Simulation summary

monoclinic Nb6C5, (110) surface plane, 4.5 Å thick
functional: PBEsol
calculated electronic band gap: 0.0 eV
experiment: bulk Nb6C5 (phase not stated): band gap 0 eV (a metal, no gap)

GeBi2Te4 [R3m], sheet, 1 layer
functional: rev-vdW-DF2
remark: doubtful
CBM depth below vacuum: 4.4 eV

Ge2N2O [Cmc21], (010) surface plane, 11.7 Å thick
functional: PBE
CBM depth below vacuum: 4.9 eV

NbPt2Al3 [Pmc21], (110) surface plane, 11.2 Å thick
functional: r2SCAN
electron work function: 4.5 eV

CoNiB [Fmmm]
functional: PBEsol
average volume per atom: 8 Å³/atom

B2 AgCd, (110) surface plane, 4.7 Å thick
functional: r2SCAN
surface formation energy: 0.7 J/m²

zinc metasilicate (ZnSiO3) [R32]
functional: PBE+D3
remark: doubtful: it includes the strain energy of another functional's geometry
E_form: -2.1 eV/atom
experiment: ZnSiO3 (orthorhombic, Pbca): formation enthalpy -1232 kJ/mol

CsKAgSbCl6 [F-43m]
functional: PBE
electron band mass: 0.35 m0

RuNiGeSi [P21]
functional: PBEsol
remark: doubtful
density of states N(E) averaged over approximately EF ± 0.2 eV: 0.170 states/eV per atom

MgZn2O3 [R3]
functional: HSE06@PBE
calculated largest gap near EF: 3.319 eV
calculated E_LUMO − E_HOMO: 3.319 eV
experiment: MgZn2O3 (alloy, P63mc): band gap 3.99 eV (film, optical transmission)

tin selenide (SnSe), film with its surfaces parallel to the (110) planes, approx. thickness 11 Å, Te instead of the outermost Se
functional: PBEsol
remark: doubtful: the k-mesh, or the interpolation on it, may be too coarse
electron work function: 4.3 eV

HfZrNbN3 [I4mm], (110) surface plane, 6.7 Å thick
functional: r2SCAN
remark: doubtful: it includes the strain energy of another functional's geometry
surface formation energy: 1.6 J/m²

beta-AgMgSb [P4/nmm], (100) surface, 6.7 Å film
functional: PBE
electron work function: 4.3 eV

AlIn5As6 [Cm], (010) surface plane, 19.2 Å thick
functional: PBEsol
ionization potential: 4.9 eV

M'-yttrium tantalate [P2/c], (010) surface plane, 16.3 Å thick
functional: HSE06@PBE
calculated electronic band gap: 6.0 eV
experiment: YTaO4 (P2/c): optical gap 5.1 eV (at an unstated temperature, from absorption and luminescence, on a powder)

TaNbO5 [P21/m], P substituting for O (next to 1 Nb and 1 Ta), 1 in 20
functional: SevenNet-l3i5 (machine-learned potential)
substitution energy: 5.7 eV